First-principles data

crystal & symmetry & system & functional & result & expt. \\
\hline
HoIn$_{3}$ & Pm$\bar{3}$m & - & DFT-r2SCAN & volume per atom 24 Å3/atom & volume = 23.86 Å³/atom (diffraction) \\
Ag$_{2}$CuTiO$_{4}$ & P2/m & - & r2SCAN+U & crystallographic density D$_{x}$ 6.47 g/cc; ΔE vs. competing phases -1 meV/atom & - \\
löllingite-type RuAs$_{2}$(101) & - & - & DFT-r2SCAN & E$_{vac}$ − E$_{F}$ 4.8 eV & - \\
Zn$_{3}$TeSe$_{2}$(22$\bar{1}$) & Cc & - & DFT-r2SCAN & surface energy γ 0.5 J/m^2 & - \\
Gd2Ni2In & Cmmm & - & DFT-r2SCAN & crystallographic density D$_{x}$ 8.77 g/cc; ΔE vs. competing phases -22 meV/atom; cohesive energy 4.43 eV/atom; electronic density of states at the Fermi level N(E$_{F}$) 0.60 per eV per atom & - \\
LiMg$_{2}$InTe$_{4}$ & I$\bar{4}$2m & - & DD-RSH-CAM with spin-orbit coupling & calculated lowest direct band-to-band transition energy minus band gap in DD-RSH-CAM 0.00 eV & - \\
Ca2LaRuO6 & #7 & - & HSE06, on the structure from r2SCAN, of the electrons alone, at long wavelengths & linear birefringence 0.047; index of refraction (n) 2.162 & - \\
MgRhBi & Cmcm & - & r2SCAN+rVV10 & compression modulus 97 GPa & - \\
TiAs & Fm$\bar{3}$m & - & DFT-r2SCAN & volume per atom 17 Å3/atom & - \\
Sr$_{2}$Al$_{7}$Ge & P4mm & - & DFT-r2SCAN & r2SCAN logarithmically averaged phonon energy ħω_log 15.7 meV; r2SCAN London penetration depth λ$_{L}$ in the clean limit 51 nm; clean-limit coherence length (r2SCAN) 835 nm; λ⟨ω²⟩ (r2SCAN) 230 meV² & - \\
ScFe$_{3}$Si$_{2}$(21$\bar{3}$1) & P6/mmm & - & DFT-r2SCAN & E$_{vac}$ − E$_{F}$ 4.1 eV & - \\
Zr5AlPb2 & I4/mcm & (411) surface & DFT-r2SCAN & surface energy γ 1.6 J/m^2 & - \\